## cubic calcium difluoride
PET-OMAD-S (machine-learned potential) results
mean lattice thermal conductivity at 300 K: 8.781 W/(m K)
mean lattice thermal conductivity at 300 K with a single isotope of each element: 8.824 W/(m K)
experiment: thermal conductivity = 10 W/(m K) (295 K)

## beta-TaNO in P2<sub>1</sub>/c, No. 14, -0.8% (010) biaxial strain
PET-OMAD-S+D3(BJ) (machine-learned potential) results
energy relative to the unstrained cell: 2.129 meV/atom
mean in-plane stress, positive in tension: -3.801 GPa

## GaAlO3 in R-3
DFT-PBEsol results
remark: without LO-TO splitting
highest zone-center phonon: 703 cm⁻¹

## tantalum tetratelluride (TaTe<sub>4</sub>) in P4/mcc, No. 124
DFT-r2SCAN results
volume: 30.4 Å³ per atom
experiment: TaTe4 (P4cc): volume = 28.89 Å³/atom (diffraction)

## IrRhPt<sub>10</sub> intermetallic in I4/mmm, No. 139, +3% (001) biaxial strain
PET-OMAD-S (machine-learned potential) results
lowest optical phonon at the zone centre (negative if imaginary): 60.81 cm⁻¹

## two-layer pseudowollastonite (monocalcium silicate), (001)-plane biaxial strain: +2%, cell clamped out of plane
DFT-PBEsol results
computed band gap: 4.61 eV

## indium bismuth telluride InBiTe<sub>2</sub> in R3m, No. 160
DFT-HSE06 results
electron effective mass: 0.23 electron masses

## magnesium cadmium zinc sulfide MgCdZn<sub>4</sub>S<sub>6</sub> in P3m1, No. 156
DFT-PBEsol results
lowest optical phonon at the zone centre (negative if imaginary): 32.06 cm⁻¹
mean electronic relative permittivity: 5.744
mean lattice thermal conductivity at 300 K: 10.55 W/(m K)
lattice thermal conductivity across the c axis at 300 K: 12.55 W/(m K)
mean lattice thermal conductivity at 300 K with a single isotope of each element: 11.06 W/(m K)
long-wavelength refractive index (mean over directions): 2.397

## Nb<sub>4</sub>InGeN<sub>2</sub> in P-6m2, No. 187
HISS results
density of states within about 0.2 eV of the Fermi level: 0.361 states/eV per atom

## tetragonal strontium hafnium oxide
DFT-PBEsol results
volume: 13.5 Å³ per atom

## mercury silver aluminum sulfide Hg<sub>2</sub>AgAlS<sub>4</sub> in I-42m, No. 121
DFT-PBEsol results
formation energy: -0.46 eV per atom

## In4AlSb5 in I-4m2
TASK results
hole mass (harmonic mean over directions): 0.103 m_e

## MgCd7SSe7 in P3m1, -1.5% biaxial strain in the (0001) plane
DD-PBE0 results
computed smallest direct gap: 1.766 eV

## K4ZnP2 in R-3m
DFT-r2SCAN results
volume: 34.1 Å³ per atom
experiment: volume = 34.53 Å³/atom (diffraction)

## calcium cobalt oxide CaCo<sub>2</sub>O<sub>6</sub> in P-31m, No. 162, under uniaxial strain of +2.25% in the [11-20] direction
optB86b-vdW results
magnetic moment: 0.45 μB per atom

## WMoPt<sub>2</sub> intermetallic in Pmm2, No. 25
LDA (VWN) results
density of states within about 0.2 eV of the Fermi level: 0.726 states/eV per atom
mean Fermi velocity: 3.674 10⁵ m/s

## Ga<sub>4</sub>BAs<sub>5</sub> in I-4m2, No. 119
DFT-r2SCAN results
remark: without LO-TO splitting
highest zone-center phonon: 576 cm⁻¹

## CoMo3 in Immm
DFT-r2SCAN results
lattice constant a: 3.139 Å
lattice constant b: 4.338 Å
lattice constant c: 8.627 Å
density: 9.803 g/cm³
mean distance to the nearest neighbour: 2.647 Å
shortest distance from Co to its first shell of neighbours: 2.677 Å

## VCu intermetallic in Pm-3m, No. 221
PET-OMat-S (machine-learned potential) results
formation energy: 0.30 eV per atom

## Y3LiAl3Ge2 in P-62m
r2SCAN+SOC results
density of states within about 0.2 eV of the Fermi level: 0.369 states/eV per atom

## Ga<sub>4</sub>B<sub>2</sub>As<sub>3</sub>Sb<sub>3</sub> in P3m1, No. 156, +0.5% (0001) biaxial strain
DFT-r2SCAN results
remark: without LO-TO splitting
highest zone-center phonon: 631 cm⁻¹

## sodium magnesium tin selenide Na<sub>2</sub>MgSnSe<sub>4</sub> in I-4, No. 82, pressure: 1 GPa
DFT-HSE06 results
computed band gap: 2.74 eV

## HfV<sub>3</sub>Si<sub>2</sub>C<sub>6</sub> in P3m1, No. 156
DFT-PBEsol results
bulk modulus: 200 GPa

## cadmium mercury zinc telluride Cd<sub>2</sub>Hg<sub>2</sub>Zn<sub>3</sub>Te<sub>7</sub> in R3m, No. 160
DFT-HSE06 results
volume: 32.6 Å³ per atom

## potassium zirconium fluoride KZrF<sub>5</sub> in Immm, No. 71, -1% (001) biaxial strain
SG4 results
volume: 20.3 Å³ per atom
experiment: unstrained KZrF5 (P-1): volume = 13.64 Å³/atom (293 K, diffraction)

## W<sub>8</sub>AlGa<sub>3</sub> intermetallic in Immm, No. 71
DFT-PBEsol results
formation energy: 0.10 eV per atom

## BaSrICl<sub>3</sub> in R3m, No. 160
DFT-HSE06 results
computed smallest direct gap: 5.797 eV

## Mg<sub>5</sub>SSe<sub>4</sub> in Immm, No. 71, pressure: 4 GPa
DFT-PBEsol results
remark: without LO-TO splitting
highest zone-center phonon: 330 cm⁻¹

## HgZn3S4 in P-43m
GW (G₀W₀@HSE06) results
computed band gap: 2.67 eV

## lanthanum sesquioxide (La<sub>2</sub>O<sub>3</sub>) in Pbcn, No. 60
r2SCAN+D3(BJ)+SOC results
volume: 17.1 Å³ per atom
experiment: La2O3 (Ia-3): volume = 18.62 Å³/atom (diffraction)

## AcAgOSe in P4/nmm, No. 129, +1% (110) biaxial strain
DFT-r2SCAN results
static dielectric constant: 20.5

## MgNb<sub>2</sub>Ru<sub>3</sub> intermetallic in P4/mmm, No. 123
DFT (LDA) results
remark: doubtful: it includes the strain energy of another functional's geometry
formation energy: -0.26 eV per atom